crystal  space group  case  theory  result  experiment
NaMn4V3O12 (sodium manganese vanadium oxide)  Im-3  -  PBE+U  atomic volume 10 Å3/atom  -
GeSi5  I-4m2  -  GFN1-xTB (tight binding)  atomic volume 22 Å3/atom  -
KSrZrNbO6  P4/nmm  (001) in-plane biaxial strain of +2.25%, no out-of-plane cell relaxation  HSE06@PBE  calculated direct band gap 2.958 eV  -
NaFeSn2O6 (sodium iron tin oxide)  C2/c  magnetic ordering: ferromagnetic  r²SCAN  atomic volume 14 Å3/atom  -
MnMoGe2 (manganese molybdenum germanide)  P2_1  ε_biax = -1% in the (001) plane  DFT-LDA  total magnetic moment per atom 0.5 μB per atom  -
KLaZr2O6  Pmm2  -  MACE-MPA-0 (machine-learned potential)  lowest Γ-point phonon frequency excluding acoustic modes (imaginary reported as negative) 48.96 cm-1  -
MnBiSbTe4  -  2D slab  GGA-PBEsol  calculated band-gap energy 0.5 eV  -
MgFeO3 (magnesium iron oxide)  R-3  ε_biax = +1.5% in the (0001) plane  r²SCAN+rVV10  electronic density of states near the Fermi level (within about 0.2 eV) 0.582 states/eV per atom; near-E_F spin polarization -100 %; maximum spin magnetic moment on a single atom 1.776 μB  -
CaMg2Sb2 (calcium magnesium antimonide)  P-3m1  -  GGA-PBE  volumetric mass density 3.821 g/cm³; average distance from each atom to its closest neighbor 2.951 Å; cell length a 4.689 Å; cell length c 7.582 Å; mean distance d_avg of the 7 nearest atoms from the Sb site 3.054 Å  density 3.95 g/cm³ (Al2CaSi2 type, direct density measurement), a = 4.649, c = 7.561 Å (polycrystal, powder X-ray diffraction)
In2Ga3P4As  Imm2  -  r²SCAN  CBM effective mass 0.08 m_e  -
Mo3Se2S4  -  2D slab  GGA-PBEsol  calculated band-gap energy 1.6 eV  -
3C-SiC  F-43m  -  GGA-PBE  CBM effective mass 0.29 m_e  electron mass 0.31 m_e (zincblende)